First-principles data

| Crystal | Symmetry | System | Method | Remark | Result | expt. |
|---|---|---|---|---|---|---|
| YCo$_{2}$Si$_{2}$ | I4/mmm | - | DFT (PBEsol) | - | density of states within about 0.2 eV of the Fermi energy 0.545 states/eV per atom | - |
| LiMn$_{2}$F$_{5}$ | Cmcm | - | PBE+U | - | maximum site-projected spin moment 4.680 μ_B | - |
| TiNbN$_{2}$ | P4/mmm | uniaxially strained by +1.6% along [001], zero transverse strain | SCAN | - | E$_{strain}$ 4.622 meV/atom; σ$_{uniaxial}$ (tensile > 0) 8.961 GPa | - |
| MgHg$_{2}$S$_{2}$Se | P3m1 | - | SevenNet-l3i5 (machine-learned potential) | - | G$_{VRH}$ 14.83 GPa; VRH Young's modulus 40.13 GPa; elastic stiffness c11 69.84 GPa; elastic stiffness c12 36.32 GPa; elastic stiffness c13 31.06 GPa; elastic stiffness c33 73.24 GPa | - |
| ordered HgSe$_{0.5}$Te$_{0.5}$ | P3m1 | - | DFT (PBE) | - | cell length a 4.572 Å; cell length c 7.488 Å; ρ 7.447 g cm⁻³; mean nearest-neighbour distance 2.760 Å | - |
| La2MnFeO6 | P4/mmm | - | SevenNet-l3i5 (machine-learned potential) | - | mean atomic volume 12.3 Å3/atom | - |
| LaMnFeGe$_{2}$ | I-4m2 | uniaxially strained by +4.5% along [110], zero transverse strain | DFT (PBE) | - | density of states within about 0.2 eV of the Fermi energy 1.057 states/eV per atom; spin polarisation in the vicinity of the Fermi level -8.93 %; maximum site-projected spin moment 2.673 μ_B; E$_{strain}$ 43.84 meV/atom; σ$_{uniaxial}$ (tensile > 0) 6.604 GPa | - |
| θ-TaN | P-6m2 | - | DFT (r2SCAN) | - | wavenumber of the lowest-lying optical phonon at the Brillouin zone centre (negative if imaginary) 530.5 cm-1 | - |
| Sb3B5N8 | P3m1 | - | PBE+D2 | - | density of states within about 0.4 eV of the Fermi energy 0.076 states/eV per atom | - |
| ordered Ge$_{0.2}$Si$_{0.8}$ | R3m | -2% uniaxial deformation along [0001] | DFT (PBE) | - | ⟨ε$_{⊥}$⟩ 0.339 % | - |
| RuIr | P-6m2 | (0001)-plane biaxial strain: -2% | PET-OMat-S (machine-learned potential) | - | mean atomic volume 13.8 Å3/atom | - |
| NbAg | Pmma | - | DFT (PBEsol) | - | mean atomic volume 16.9 Å3/atom | - |
| AgNiPdSn | P3m1 | - | DFT (PBEsol) | - | formation energy from the elements 0.14 eV/atom | - |
| ordered Hf$_{0.5}$Ti$_{0.5}$N | R3m | - | PET-MAD-S 1.6 (machine-learned potential) | without LO-TO splitting | ω$_{max}$(Γ) 531 cm-1 | - |
| AlSb | F-43m | - | DFT (PBE) | - | mean atomic volume 30.3 Å3/atom | volume = 28.86 Å³/atom (diffraction) |
| Fe$_{4}$Co$_{2}$PtNi | Amm2 | - | LAK | doubtful: it includes the strain energy of another functional's geometry | formation energy from the elements -0.11 eV/atom | - |